Simulation summary

cadmium mercury zinc telluride (Cd2HgZnTe4) in P3m1
functional: GGA-PBEsol
G_VRH: 15.11 GPa
aggregate Young's modulus Y (VRH): 40.55 GPa
elastic stiffness constant C11: 62.75 GPa
elastic stiffness constant C12: 34.02 GPa
elastic stiffness constant C13: 28.19 GPa

BaRh2Zn3 intermetallic in P6/mmm
functional: SevenNet-0 (machine-learned potential)
remark: doubtful: it relaxed to a cell whose proportions differ from the given one's by over 8%
G_VRH: 25.92 GPa
aggregate Young's modulus Y (VRH): 70.82 GPa
elastic stiffness constant C11: 104.2 GPa
elastic stiffness constant C12: 63.98 GPa
elastic stiffness constant C13: 86.48 GPa
elastic stiffness constant C33: 148.8 GPa

Ga3BP4 in R3m
functional: PET-MAD-S 1.6 (machine-learned potential)
G_VRH: 62.17 GPa
aggregate Young's modulus Y (VRH): 152.9 GPa
elastic stiffness constant C11: 177.4 GPa
elastic stiffness constant C12: 54.43 GPa
elastic stiffness constant C13: 41.61 GPa
elastic stiffness constant C33: 218.9 GPa

indium gallium phosphide (In5Ga2P7) in R3m
functional: PET-OMAD-S (machine-learned potential)
G_VRH: 33.19 GPa
aggregate Young's modulus Y (VRH): 85.67 GPa
elastic stiffness constant C11: 117.3 GPa
elastic stiffness constant C12: 44.76 GPa
elastic stiffness constant C13: 39.70 GPa
elastic stiffness constant C33: 131.2 GPa

Al4NiZn3 intermetallic in P4/mmm
functional: SevenNet-l3i5 (machine-learned potential)
G_VRH: 12.04 GPa
aggregate Young's modulus Y (VRH): 34.66 GPa
elastic stiffness constant C11: 128.5 GPa
elastic stiffness constant C12: 100.6 GPa
elastic stiffness constant C13: 76.79 GPa
elastic stiffness constant C33: 107.5 GPa

In4Ga2P3As3 in P3m1
functional: GGA-PBEsol
G_VRH: 31.95 GPa
aggregate Young's modulus Y (VRH): 82.12 GPa
elastic stiffness constant C11: 110.8 GPa
elastic stiffness constant C12: 42.74 GPa
elastic stiffness constant C13: 35.47 GPa
elastic stiffness constant C33: 124.2 GPa

NaBr3 in P-1
functional: PET-OMAD-S (machine-learned potential)
G_VRH: 4.07 GPa
aggregate Young's modulus Y (VRH): 10.31 GPa
VRH Poisson's ratio: 0.267
longitudinal sound speed in the polycrystalline material: 1.976 km s⁻¹
polycrystalline transverse sound velocity: 1.115 km s⁻¹
Debye temperature from elastic constants: 114.8 K

AlZrTa intermetallic in Cmme
functional: PET-OMAD-S (machine-learned potential)
G_VRH: 29.63 GPa
aggregate Young's modulus Y (VRH): 81.55 GPa
VRH Poisson's ratio: 0.376
longitudinal sound speed in the polycrystalline material: 4.089 km s⁻¹
polycrystalline transverse sound velocity: 1.822 km s⁻¹
Debye temperature from elastic constants: 231.2 K

aluminum hafnium tantalum oxide (AlHfTaO6) in P42nm
functional: MACE-MPA-0+D3(BJ) (machine-learned potential)
G_VRH: 108.2 GPa
aggregate Young's modulus Y (VRH): 277.1 GPa
elastic stiffness constant C11: 270.5 GPa
elastic stiffness constant C12: 180.8 GPa
elastic stiffness constant C13: 138.3 GPa
elastic stiffness constant C33: 458.6 GPa

Ag4Ti2SeSTe4 in Cm
functional: PET-MAD-S 1.6 (machine-learned potential)
G_VRH: 7.88 GPa
aggregate Young's modulus Y (VRH): 22.37 GPa
highest Γ-point phonon frequency of the simulation cell: 352.8 cm^-1
VRH Poisson's ratio: 0.419
longitudinal sound speed in the polycrystalline material: 3.202 km s⁻¹
polycrystalline transverse sound velocity: 1.196 km s⁻¹

epsilon-CoSi
functional: r2SCAN meta-GGA
G_VRH: 133.1 GPa
aggregate Young's modulus Y (VRH): 338.0 GPa
elastic stiffness constant C11: 417.0 GPa
elastic stiffness constant C12: 157.9 GPa
elastic stiffness constant C44: 135.6 GPa
VRH Poisson's ratio: 0.269
observed: C11 345.3 GPa (single crystal, 300 K), C12 133.2 GPa (single crystal, 6.5 K, sound velocities), C44 118.5 GPa (single crystal, 6.5 K, sound velocities)

cesium iridium sulfide (CsIrS2) in R3m
functional: PET-OMAD-S (machine-learned potential)
G_VRH: 41.23 GPa
aggregate Young's modulus Y (VRH): 104.5 GPa
elastic stiffness constant C11: 157.5 GPa
elastic stiffness constant C12: 54.74 GPa
elastic stiffness constant C13: 38.06 GPa
elastic stiffness constant C33: 110.4 GPa

Ba2Ru4Ge2AsP in Amm2
functional: PET-OMAD-S (machine-learned potential)
G_VRH: 49.13 GPa
aggregate Young's modulus Y (VRH): 120.5 GPa
highest Γ-point phonon frequency of the simulation cell: 379.1 cm^-1
VRH Poisson's ratio: 0.226
longitudinal sound speed in the polycrystalline material: 4.251 km s⁻¹
polycrystalline transverse sound velocity: 2.528 km s⁻¹

rubidium potassium thallium chloride (Rb2KTlCl4) in P2/m
functional: MACE-MPA-0 (machine-learned potential)
G_VRH: 9.35 GPa
aggregate Young's modulus Y (VRH): 23.98 GPa
VRH Poisson's ratio: 0.283
longitudinal sound speed in the polycrystalline material: 3.085 km s⁻¹
polycrystalline transverse sound velocity: 1.698 km s⁻¹
Debye temperature from elastic constants: 171.2 K

CaMn2NAs in Cmcm
functional: PET-OMat-S (machine-learned potential)
remark: not the ground state
G_VRH: 63.71 GPa
aggregate Young's modulus Y (VRH): 161.9 GPa
highest Γ-point phonon frequency of the simulation cell: 723.0 cm^-1
VRH Poisson's ratio: 0.271
longitudinal sound speed in the polycrystalline material: 5.987 km s⁻¹
polycrystalline transverse sound velocity: 3.358 km s⁻¹

orthorhombic FeS2, at p = 2 GPa
functional: r2SCAN meta-GGA
G_VRH: 140.1 GPa
aggregate Young's modulus Y (VRH): 327.9 GPa
VRH Poisson's ratio: 0.170
longitudinal sound speed in the polycrystalline material: 8.405 km s⁻¹
polycrystalline transverse sound velocity: 5.298 km s⁻¹
observed: FeS2 (pyrite, Pa-3) at ambient pressure: shear modulus 132.5 GPa (isotropic polycrystalline average), Young's modulus 299.9 GPa, Poisson's ratio 0.15 (isotropic polycrystalline average), longitudinal speed of sound 8.1 km/s, transverse speed of sound 5.166 km/s

MgCdPbSiPAs3 in P1
functional: GGA-PBEsol
G_VRH: 24.21 GPa
aggregate Young's modulus Y (VRH): 63.58 GPa
highest Γ-point phonon frequency of the simulation cell: 435.4 cm^-1
mixing enthalpy with respect to P1 Mg2PbSiPAs3 and P1 Cd2PbSiPAs3: -0.651 meV per atom
VRH Poisson's ratio: 0.313
longitudinal sound speed in the polycrystalline material: 4.173 km s⁻¹

Rb2CdZnF6 in Fm-3m
functional: GAM
G_VRH: 28.09 GPa
aggregate Young's modulus Y (VRH): 73.19 GPa
elastic stiffness constant C11: 105.5 GPa
elastic stiffness constant C12: 39.97 GPa
elastic stiffness constant C44: 25.36 GPa
VRH Poisson's ratio: 0.303

zinc indium oxide (Zn2In2O5) in R3m
functional: MACE-MPA-0 (machine-learned potential)
G_VRH: 44.62 GPa
aggregate Young's modulus Y (VRH): 120.5 GPa
elastic stiffness constant C11: 208.3 GPa
elastic stiffness constant C12: 138.3 GPa
elastic stiffness constant C13: 82.39 GPa
elastic stiffness constant C33: 197.7 GPa

Ir
functional: PET-OMAD-S (machine-learned potential)
G_VRH: 260.1 GPa
aggregate Young's modulus Y (VRH): 637.1 GPa
elastic stiffness constant C11: 675.4 GPa
elastic stiffness constant C12: 240.9 GPa
elastic stiffness constant C44: 293.4 GPa
VRH Poisson's ratio: 0.225
observed: shear modulus 210 GPa (fcc, 293 K), Young's modulus 510 GPa, C11 600 GPa (fcc, single crystal, 298 K), C12 242 GPa (single crystal, 300 K), C44 256 GPa (single crystal, 300 K), Poisson's ratio 0.26

BiSb3Se6 in Cm
functional: rVV10
G_VRH: 14.56 GPa
aggregate Young's modulus Y (VRH): 38.25 GPa
VRH Poisson's ratio: 0.314

In2AlBAs4 in Amm2
functional: GGA-PBEsol
G_VRH: 34.78 GPa
aggregate Young's modulus Y (VRH): 89.41 GPa
VRH Poisson's ratio: 0.285
Vickers hardness (empirical model): 5.252 GPa
longitudinal sound speed in the polycrystalline material: 4.726 km s⁻¹
polycrystalline transverse sound velocity: 2.591 km s⁻¹

MgZnCd2S3Se in Cm
functional: PET-OMAD-S (machine-learned potential)
G_VRH: 18.86 GPa
aggregate Young's modulus Y (VRH): 51.15 GPa
highest Γ-point phonon frequency of the simulation cell: 344.3 cm^-1
mixing enthalpy with respect to Cm MgCd3S3Se and Cm MgZn3S3Se: 0.586 meV per atom
VRH Poisson's ratio: 0.356
longitudinal sound speed in the polycrystalline material: 4.422 km s⁻¹

Cd2Zn2SeTe3 in R3m
functional: PET-OMAD-S (machine-learned potential)
G_VRH: 17.71 GPa
aggregate Young's modulus Y (VRH): 47.08 GPa
elastic stiffness constant C11: 70.07 GPa
elastic stiffness constant C12: 31.97 GPa
elastic stiffness constant C13: 31.14 GPa
elastic stiffness constant C33: 85.09 GPa